BaScCu4 (space group P6/mmm) | DFT-PBE | heat of formation -0.14 eV per atom
half-Heusler ZrNiSn (space group F-43m) | DFT-HSE06 | calculated band gap 0.59 eV [experimental value: band gap 0.46 eV (activation of high-temperature resistivity)]
WS2, doped with 10^18 cm⁻³ Nb, grown at 900 °C with anion share 0.65 | VASP (PBEsol) (remark: an upper limit) | log₁₀ of the charge carried by compensating defects in e per cm³ 12
Pb3Br2F4 (space group P-3m1) | r2SCAN+rVV10 | heat of formation -2.04 eV per atom